{"compound": "PbSn", "space_group": "#22", "system": "biaxially strained by +0.5% in the (100) plane", "method": "DFT-PBEsol", "density of states within about 0.2 eV of the Fermi level [states/eV per atom]": 0.545, "energy relative to the unstrained cell [meV/atom]": 0.430, "mean in-plane stress, positive in tension [GPa]": 0.526}
{"compound": "fcc titanium", "method": "DFT-PBEsol", "density of states within about 0.2 eV of the Fermi level [states/eV per atom]": 1.647, "mean Fermi velocity [10⁵ m/s]": 3.575, "shear modulus (Hill average) [GPa]": 37.25, "Young's modulus (Hill average) [GPa]": 100.8, "energy relative to the hcp structure [meV/atom]": 56.43, "Poisson's ratio (Hill average)": 0.353, "experiment": "Ti (P63/mmc): Poisson's ratio = 0.34 (>99% purity); Ti (phase not stated): shear modulus = 44 GPa (listed as C44 of isotropic polycrystal); Ti (α, P63/mmc): Young's modulus = 105 GPa (commercially pure)"}
{"compound": "Ni3CuAl4", "space_group": "#166", "system": "biaxially strained by -2% in the (0001) plane", "method": "DFT-r2SCAN", "density of states within about 0.2 eV of the Fermi level [states/eV per atom]": 0.319}
{"compound": "Fe2CuNi5", "space_group": "#47", "system": "biaxially strained by +1% in the (001) plane", "method": "PW91", "density of states within about 0.2 eV of the Fermi level [states/eV per atom]": 0.757, "spin polarisation near the Fermi level [%]": -53.97, "largest spin moment on one atom [μB]": 2.930}
{"compound": "delta-hafnium mononitride", "method": "optB88-vdW", "density of states within about 0.2 eV of the Fermi level [states/eV per atom]": 0.312, "mean Fermi velocity [10⁵ m/s]": 10.69, "shear modulus (Hill average) [GPa]": 156.0, "Young's modulus (Hill average) [GPa]": 393.9, "elastic constant C11 [GPa]": 602.6, "elastic constant C12 [GPa]": 113.4, "experiment": "shear modulus = 202 GPa (cubic), Young's modulus = 420 GPa (ceramic, 298 K, 5% porosity), C11 = 679 GPa (rock salt), C12 = 119 GPa (rock salt)"}
{"compound": "RbMoRuAs2", "space_group": "#119", "method": "AM05", "density of states within about 0.2 eV of the Fermi level [states/eV per atom]": 0.609}
{"compound": "GaAl2", "space_group": "#164", "system": "shear strain of +1.5% between the [1-100] and [0001] directions", "method": "DFT-PBEsol", "density of states within about 0.2 eV of the Fermi level [states/eV per atom]": 0.384, "energy relative to the unstrained cell [meV/atom]": 0.211, "shear stress [GPa]": 0.202}
{"compound": "MgLa2BiO6", "space_group": "#148", "system": "P = 12 GPa", "method": "DFT-PBEsol", "density of states within about 0.2 eV of the Fermi level [states/eV per atom]": 0.434}
{"compound": "bcc tantalum metal", "system": "biaxially strained by +2% in the (001) plane", "method": "DFT-r2SCAN", "density of states within about 0.2 eV of the Fermi level [states/eV per atom]": 1.314, "mean Fermi velocity [10⁵ m/s]": 5.846}
{"compound": "InH2Cl", "space_group": "#191", "method": "DFT-PBEsol", "density of states within about 0.2 eV of the Fermi level [states/eV per atom]": 0.142}
{"compound": "Zr2InS3", "space_group": "#164", "method": "TPSS", "density of states within about 0.2 eV of the Fermi level [states/eV per atom]": 0.488}
{"compound": "HfRuMoN3", "space_group": "#107", "method": "PBE+SOC", "density of states within about 0.2 eV of the Fermi level [states/eV per atom]": 0.734}
{"compound": "ZnGa2", "space_group": "#123", "method": "DFT-PBE", "remark": "doubtful", "density of states within about 0.2 eV of the Fermi level [states/eV per atom]": 0.301, "mean Fermi velocity [10⁵ m/s]": 12.96}
{"compound": "indium(I) oxide", "space_group": "#224", "method": "PBEsol+U", "density of states within about 0.2 eV of the Fermi level [states/eV per atom]": 0.558}
{"compound": "MoWB8", "space_group": "C2/m", "system": "+2.4% uniaxial strain along [001], other dimensions held", "method": "DFT-PBEsol", "density of states within about 0.2 eV of the Fermi level [states/eV per atom]": 0.102, "energy relative to the unstrained cell [meV/atom]": 10.44, "uniaxial stress, positive in tension [GPa]": 16.26}
{"compound": "Zr4TaC5", "space_group": "#139", "system": "[100] axis strained by +1.6%, remaining dimensions unchanged", "method": "DFT-PBE", "density of states within about 0.2 eV of the Fermi level [states/eV per atom]": 0.201}
{"compound": "ScFeGe", "space_group": "#189", "method": "DFT-PBE", "density of states within about 0.2 eV of the Fermi level [states/eV per atom]": 1.015, "spin polarisation near the Fermi level [%]": -50.02, "largest spin moment on one atom [μB]": 1.948, "experiment": "ordered moment = 0.53 μB (hexagonal Fe2P-type, single crystal, for Fe, 4 K, single-crystal neutron diffraction)"}
{"compound": "LuRuB", "space_group": "P-62m", "method": "DFT-PBEsol", "density of states within about 0.2 eV of the Fermi level [states/eV per atom]": 0.737}
{"compound": "TiTaMo4", "space_group": "#38", "system": "under uniaxial strain of +2.4% in the [001] direction", "method": "DFT-PBEsol", "density of states within about 0.2 eV of the Fermi level [states/eV per atom]": 0.660}
{"compound": "NaGaSSe", "space_group": "#156", "system": "in the AgGaSSe lattice", "method": "PBE+D3(BJ)", "density of states within about 0.2 eV of the Fermi level [states/eV per atom]": 0.696}
{"compound": "HfWN", "space_group": "#65", "method": "DFT-PBEsol", "density of states within about 0.2 eV of the Fermi level [states/eV per atom]": 0.650}
{"compound": "beryllium", "space_group": "#194", "system": "ε_biax = +1.6% in the (0001) plane, all other strains zero", "method": "DFT-PBEsol", "density of states within about 0.2 eV of the Fermi level [states/eV per atom]": 0.070, "energy relative to the unstrained cell [meV/atom]": 3.311, "mean in-plane stress, positive in tension [GPa]": 5.164}
{"compound": "Cu6SnSi", "space_group": "#25", "system": "under uniaxial strain of +1.2% in the [010] direction", "method": "AM05", "density of states within about 0.2 eV of the Fermi level [states/eV per atom]": 0.237, "energy relative to the unstrained cell [meV/atom]": 0.544, "uniaxial stress, positive in tension [GPa]": 1.173}
{"compound": "RhCo3Pt", "space_group": "R3m", "system": "+1.6% biaxial strain in the (0001) plane, other dimensions held", "method": "DFT (LDA)", "density of states within about 0.2 eV of the Fermi level [states/eV per atom]": 1.383, "spin polarisation near the Fermi level [%]": -28.27, "largest spin moment on one atom [μB]": 1.712}